orthorhombic copper cadmium germanium sulfide (No. 42) | HSE06 | V/N 20.1 Å³/atom; vs experimental value: Cu2CdGeS4 (Pmn21): volume 19.85 Å³/atom (diffraction)
orthorhombic Cu2ZnGeSTe3 (No. 38), under 3 GPa | PBEsol | V/N 23.3 Å³/atom
tetragonal Ru2CoPt4Cu (No. 123), -1.5% biaxial strain in (001), no Poisson relaxation | PBEsol | total magnetic moment per atom 0.44 μB/atom
tetragonal carbon dioxide (No. 136), under 3 GPa | HSE06+D3 | V/N 12.3 Å³/atom; vs experimental value: CO2 (Pa-3) at ambient pressure: volume 14.82 Å³/atom (150 K, diffraction)
monoclinic NaBiW2Se8 (No. 12) | HSE06 | d_avg (Se site to first-shell neighbours) 2.514 Å
trigonal Hf7W6O30 (No. 143) | HSE06 | electronic density of states near the Fermi level (within about 0.4 eV) 0.146 states/eV per atom
monoclinic Cs2Ba2STe2 (No. 12) | SCAN (remark: doubtful: it includes the strain energy of another functional's geometry) | formation energy -1.63 eV/atom
tetragonal LaFeCN (No. 129) | MS2 | electronic density of states near the Fermi level (within about 0.2 eV) 0.372 states/eV per atom
rhombohedral Ti2Al3Ru3 (No. 166) | BEEF-vdW | electronic density of states near the Fermi level (within about 0.4 eV) 0.839 states/eV per atom
orthorhombic ZrAuAl (No. 74) | PET-MAD-S 1.6 (machine-learned potential) | G_VRH 70.55 GPa | aggregate Young's modulus Y (VRH) 177.8 GPa | Voigt-Reuss-Hill Poisson ratio ν_VRH 0.260 | speed of sound (longitudinal, polycrystalline) 4.727 km s⁻¹ | transverse sound velocity vt of the polycrystalline aggregate 2.692 km s⁻¹ | Debye temperature from elastic wave velocities 340.4 K
cubic Ti3Te (No. 223) | PET-MAD-S 1.6 (machine-learned potential) | speed of sound (longitudinal, polycrystalline) 5.432 km s⁻¹ | transverse sound velocity vt of the polycrystalline aggregate 2.905 km s⁻¹ | Debye temperature from elastic wave velocities 373.9 K
orthorhombic RuCo7 (No. 47) | r2SCAN | formation energy 0.05 eV/atom